When monoclinic As3 Mg2 P1 Si2 in C2 is calculated with r2SCAN, the ε∞ (isotropic average) is 8.454 and the n∞ (orientational average) is 2.908. When orthorhombic Al1 Cu1 O2 in Pna2_1 is calculated with r2SCAN (remark: doubtful), the ε∞ (isotropic average) is 4.199 and the n∞ (orientational average) is 2.049. In the lab, Al1 Cu1 O2 (R-3m) shows an electronic permittivity of 5.1 (single crystal, in the basal plane, fit to refractive-index dispersion from interference fringes). We ran LDA+U on tetragonal Ba1 O8 Sr1 W2 in I-4m2 and found that its ε∞ (isotropic average) is 3.188, its n∞ (orientational average) is 1.786 and its birefringence (ne − no) is 0.104. We ran PBEsol on In2SiGeO7 in Imma and found that its ε∞ (isotropic average) is 4.569 and its n∞ (orientational average) is 2.137. We ran PBEsol on orthorhombic Ba1 Ga2 S1 Se1 Te2 in Ama2 (remark: doubtful) and found that its ε∞ (isotropic average) is 7.363 and its n∞ (orientational average) is 2.713. We ran PBEsol on AlNbO4 in P2/c and found that its ε∞ (isotropic average) is 5.051 and its n∞ (orientational average) is 2.247. When MgLiVO4 in Cmcm is calculated with r2SCAN+D3(BJ)-ATM, the ε∞ (isotropic average) is 3.424 and the n∞ (orientational average) is 1.850. We ran AK13 on KInGe2O6 in C2/c and found that its ε∞ (isotropic average) is 3.029 and its n∞ (orientational average) is 1.740. When monoclinic Ge1 Li2 Se4 Th1 in P2/m is calculated with PBEsol (remark: doubtful), the ε∞ (isotropic average) is 9.448 and the n∞ (orientational average) is 3.074. We ran PBEsol on orthorhombic Ca4 Mg1 S2 Te3 in Imm2 and found that its ε∞ (isotropic average) is 6.495 and its n∞ (orientational average) is 2.549. We ran r2SCAN on triclinic Al1 Ga1 In2 Se4 in P1 ((001)-plane biaxial strain: -0.8%) and found that its ε∞ (isotropic average) is 8.618 and its n∞ (orientational average) is 2.936. When LiAg3I4 in I-42m is calculated with r2SCAN, the ε∞ (isotropic average) is 4.141, the n∞ (orientational average) is 2.035 and the birefringence (ne − no) is -0.002. We ran PBEsol on In2Al2PAs3 in Cm (remark: doubtful) and found that its ε∞ (isotropic average) is 11.01 and its n∞ (orientational average) is 3.318. When hexagonal O2 Si1 in P6_322 (sheared by +2.25% between the [11-20] and [1-100] axes) is calculated with r2SCAN+D4 (remark: doubtful: the cells may differ in a second way, such as a distortion that only some of them made, so their differences needn't come from the stated change), the ε∞ (isotropic average) is 2.104. When unstrained O2 Si1 (amorphous) is measured, the electronic permittivity is 2.25. We ran r2SCAN+D3(BJ)-ATM on Cs2SeF2BrCl3 in Fmm2 and found that its ε∞ (isotropic average) is 3.078 and its n∞ (orientational average) is 1.754. We ran GAM on scheelite-type LuVO4 in I4_1/a and found that its ε∞ (isotropic average) is 4.954, its n∞ (orientational average) is 2.226 and its birefringence (ne − no) is -0.120.